{"compound": "Cu7AuIn4", "space_group": "P2/m", "method": "MACE-MPA-0 (machine-learned potential)", "volume [Å³/atom]": 15.8}
{"compound": "MgHf", "space_group": "R-3m, rhombohedral", "method": "DFT-PBEsol", "density of states within about 0.2 eV of the Fermi energy [states/eV per atom]": 0.614, "⟨v_F⟩ [10⁵ m/s]": 3.935}
{"compound": "hexagonal cadmium telluride", "method": "PBE+D3", "volume [Å³/atom]": 34.9, "experiment": "CdTe (F-43m): volume 34.01 Å³/atom (diffraction)"}
{"compound": "HfSnS4", "space_group": "P-3m1", "system": "-1.6% uniaxial strain along [11-20]", "method": "DFT-r2SCAN", "remark": "doubtful", "electron band mass [mₑ]": 0.46}
{"compound": "Ga2AlAs3", "space_group": "P3m1, trigonal", "method": "r2SCAN+rVV10", "theoretical minimum direct energy gap [eV]": 1.281}
{"compound": "CdZn2O3", "space_group": "Cm", "method": "HSE06@PBE", "theoretical band gap [eV]": 1.56}
{"compound": "RuCoNiSi6", "space_group": "P3m1", "method": "MACE-MPA-0 (machine-learned potential)", "volume [Å³/atom]": 13.8}
{"compound": "AlBAs2", "space_group": "I212121, orthorhombic", "method": "DFT-r2SCAN", "hole effective mass m_h* harmonically averaged over directions [mₑ]": 0.284}
{"compound": "CdMgSSe", "space_group": "P3m1, trigonal", "system": "+0.5% [1-100] uniaxial strain", "method": "DFT (LDA)", "volume [Å³/atom]": 24.7}
{"compound": "SnHf3O8", "space_group": "P3m1, trigonal", "method": "DFT-PBE", "theoretical minimum direct energy gap [eV]": 3.872}
{"compound": "ordered Sn0.4Ge0.3Si0.3", "space_group": "Imm2, orthorhombic", "system": "-0.75% [001] uniaxial strain", "method": "DFT-PBE", "strain energy [meV per atom]": 0.323, "σ (uniaxial, tension positive) [GPa]": -0.488}
{"compound": "BiInO2S", "space_group": "I4mm", "method": "vdW-DF-cx", "formation enthalpy [eV per atom]": -1.05}
{"compound": "InAlSbAs", "space_group": "R3m, rhombohedral", "method": "DFT-PBE", "ρ [g cm⁻³]": 4.734, "mean nearest-neighbor separation [angstrom]": 2.644, "a-axis lattice constant [angstrom]": 4.362, "length of lattice vector c [angstrom]": 21.62, "mean bond length between the Al site and its 4 nearest neighbours [angstrom]": 2.628}
{"compound": "ordered GaP0.5As0.5", "space_group": "Cm, monoclinic", "method": "GLLB-SC", "electron band mass [mₑ]": 0.17}
{"compound": "TiS2 (titanium disulfide)", "space_group": "P-3m1, trigonal", "system": "ε_biax = -2.4% in the (0001) plane", "method": "LDA (VWN)", "density of states within about 0.2 eV of the Fermi energy [states/eV per atom]": 0.243, "⟨v_F⟩ [10⁵ m/s]": 4.205}
{"compound": "Ge5Si7", "space_group": "P3m1, trigonal", "system": "-1% [1-100] uniaxial strain", "method": "DFT-PBEsol", "volume [Å³/atom]": 21.1}
{"compound": "VTaCSi", "space_group": "R3m", "method": "MACE-MPA-0 (machine-learned potential)", "single-crystal elastic constant C44 [GPa]": 27.84, "isotropic Poisson ratio (VRH)": 0.377, "longitudinal sound speed in the polycrystalline material [km/s]": 5.246, "v_t (polycrystal) [km/s]": 2.330, "Θ_D (elastic) [K]": 332.8}
{"compound": "AgBiPI", "space_group": "R3m, rhombohedral", "method": "DFT-PBEsol", "min. optical phonon freq. at Γ (imag. as negative) [cm-1]": 56.88}
{"compound": "Cd5Mg5S2Se8", "space_group": "Cm, monoclinic", "method": "PET-MAD-S 1.6 (machine-learned potential)", "remark": "without LO-TO splitting", "highest Γ-point phonon frequency [cm-1]": 358}
{"compound": "Ti4PdPt3Ge4", "space_group": "P-43m, cubic", "method": "DFT-PBEsol", "a-axis lattice constant [angstrom]": 5.910, "ρ [g cm⁻³]": 9.440, "mean nearest-neighbor separation [angstrom]": 2.553}
{"compound": "Al3P2As", "space_group": "I-4m2, tetragonal", "method": "DFT-PBE", "low-frequency dielectric constant": 10.8}
{"compound": "RuZrTiN3", "space_group": "P3m1, trigonal", "system": "in the unit cell of HfZrTiN3", "method": "PW91", "density of states within about 0.2 eV of the Fermi energy [states/eV per atom]": 0.492}
{"compound": "RuNiCu2", "space_group": "Cm, monoclinic", "system": "ε_biax = +2% in the (100) plane", "method": "DFT-PBE", "distance from Ni to its farthest first-shell neighbor [angstrom]": 2.672, "(100) out-of-plane strain [%]": -1.486}
{"compound": "Sc2V2GeSi", "space_group": "P4mm, tetragonal", "system": "-1% [100] uniaxial strain", "method": "PET-OMat-S (machine-learned potential)", "volume [Å³/atom]": 16.9}
{"compound": "Ta2Cu", "space_group": "P4/mmm, tetragonal", "method": "SevenNet-l3i5 (machine-learned potential)", "remark": "doubtful: it relaxed to a cell whose proportions differ from the given one's by over 8%; without LO-TO splitting", "highest Γ-point phonon frequency [cm-1]": 221}
{"compound": "Be2Cr", "space_group": "P63/mmc, hexagonal", "method": "RPBE", "remark": "doubtful", "density of states within about 0.4 eV of the Fermi energy [states/eV per atom]": 0.378}
{"compound": "Co (cobalt)", "space_group": "Fd-3m, cubic", "method": "WC", "remark": "doubtful: it includes the strain energy of another functional's geometry", "ΔE vs. HCP [meV per atom]": 224.9}
{"compound": "ordered GeS0.5Se1.5", "space_group": "C2, monoclinic", "system": "-1.6% [001] uniaxial strain", "method": "DFT-r2SCAN", "volume [Å³/atom]": 27.0}
{"compound": "Pb2WMoO8", "space_group": "I-4, tetragonal", "system": "ε_biax = +1.5% in the (100) plane", "method": "DFT-PBE", "volume [Å³/atom]": 15.8}
{"compound": "SiC (silicon carbide)", "space_group": "P3m1, trigonal", "system": "+1% [0001] uniaxial strain", "method": "DFT-r2SCAN", "electron band mass [mₑ]": 0.35, "experiment": "unstrained SiC (6H, P63mc): electron mass 0.69 m_e"}
{"compound": "TaMo5N6", "space_group": "C2/m, monoclinic", "system": "under biaxial strain of +3% in the (001) plane, other dimensions fixed", "method": "DFT (LDA)", "theoretical band gap [eV]": 0.00}
{"compound": "BiSbSeTe2", "system": "sheet", "method": "DFT-r2SCAN", "remark": "doubtful", "ionization potential [eV]": 5.48}